Calculated properties

GGA-PBEsol predicts that InO₄Rb₂Tl [P2/m] (-1% equibiaxial strain in (010)) (remark: without LO-TO splitting) has a maximum zone-center phonon frequency (no LO-TO splitting) of 454 1/cm.
r2SCAN meta-GGA gives Co₄Rh [I4/m] (remark: without LO-TO splitting) a maximum zone-center phonon frequency (no LO-TO splitting) of 245 1/cm.
SevenNet-l3i5 (machine-learned potential) predicts that Ag₃Br₆Lu [R3] (remark: without LO-TO splitting) has a maximum zone-center phonon frequency (no LO-TO splitting) of 166 1/cm.
PBEsol+D3(BJ) gives zincblende boron phosphide [F-43m] (+1.5% shear, axes [110] and [001]) (remark: without LO-TO splitting) a maximum zone-center phonon frequency (no LO-TO splitting) of 836 1/cm. As measured, unstrained BP (zinc blende, F-43m) has a highest zone-centre phonon of 794 cm⁻¹ (300 K, Raman scattering).